GeAsSe (Pnna), sheet, 3 layers
functional: PBE+D3(BJ)
ionization potential: 5.5 eV

BiAs (R3m), (11-20) surface, 16.7 Å film
functional: PBEsol
remark: doubtful: the k-points may have missed a band edge, or a crossing of bands
ionization potential: 4.6 eV

sinoite (N₂OSi₂), (010)-oriented surface, t_film = 11.0 Å
functional: PBEsol
ionization potential: 6.6 eV

zircon-type LuO₄V (I4₁/amd), (110)-oriented surface, t_film = 10.0 Å
functional: BLYP
ionization potential: 7.2 eV

GaN, (10-10) film, about 8 Å thick
functional: LDA
ionization potential: 6.0 eV

In2GaAs3 (P3m1), (11-20) surface, 8.6 Å film
functional: HSE06
ionization potential: 5.3 eV

Sb₂SeTe₂, 2D form, at an in-plane biaxial strain of +1.2%
functional: HSE06
ionization potential: 5.5 eV

tetragonal HfO₂, (100)-oriented surface, t_film = 3.6 Å
functional: optB88-vdW
ionization potential: 6.7 eV

HfNiSi, slab model of the (110) surface, about 10 Å thick, orientation given in the ordered crystal's axes, with vanadium in place of the outermost hafnium
functional: RPBE
ionization potential: 4.5 eV

trigonal ordered In₀.₅Ga₀.₅Se (P3̄m1), 2D form, 1-layer
functional: HSE06
remark: doubtful
ionization potential: 6.6 eV

CsI (Fm-3m), (110) surface, 10.8 Å film
functional: PBE+D3(BJ)
ionization potential: 5.2 eV
experiment: CsI (Pm-3m): ionisation energy 6.4 eV (photoemission threshold)

trigonal GeSSe (P3m1), 2D form, 1-layer
functional: HSE06
remark: doubtful
ionization potential: 6.1 eV

GeSnO4 (P21/c), (001) surface, 5.1 Å film
functional: r2SCAN+D3(BJ)-ATM
ionization potential: 7.8 eV

orthorhombic AsGa₃N₂ (Imm2), (100)-oriented surface, t_film = 6.9 Å
functional: PBEsol
ionization potential: 5.3 eV

rock-salt MgO, (001)-oriented surface, t_film = 17.0 Å
functional: WC
ionization potential: 5.3 eV
experiment: MgO (Fm-3m): ionisation energy 6.7 eV (MIES)

orthorhombic ordered Hf₀.₅Ti₀.₅O₂ (P2₁2₁2), (010)-oriented surface, t_film = 10.1 Å
functional: PBEsol
ionization potential: 6.8 eV

HfSSe (Cm), sheet, 2 layers
functional: r2SCAN+D3(BJ)
remark: doubtful
ionization potential: 6.1 eV

zincite (OZn), (101̄0)-oriented surface, t_film = 11.2 Å
functional: PBEsol
ionization potential: 5.9 eV
experiment: ionisation energy 7.82 eV ((10-10) face)

rock-salt MgS (Fm-3m), (001) surface, 15.5 Å film
functional: r2SCAN
ionization potential: 5.7 eV

trigonal Ge₃SiSn₂ (P3m1), (112̄0)-oriented surface, slab thickness 8.4 Å, H-passivated
functional: r2SCAN
ionization potential: 4.6 eV

orthorhombic InN₃ScY (Imm2), (010)-oriented surface, t_film = 7.1 Å
functional: PBE
ionization potential: 3.9 eV

monoclinic BrCaCl (P2/m), (110)-oriented surface, t_film = 10.6 Å
functional: r2SCAN
ionization potential: 7.1 eV

rhombohedral ordered In₀.₅Ga₀.₅Sb₀.₅As₀.₅ (R3m), (112̄0)-oriented surface, t_film = 8.8 Å
functional: PBE+D3(BJ)
ionization potential: 4.7 eV

cubic AlSb (F4̄3m), (110)-oriented surface, t_film = 13.1 Å
functional: HSE06@PBE
ionization potential: 5.1 eV
experiment: ionisation energy 5.22 eV ((110) face)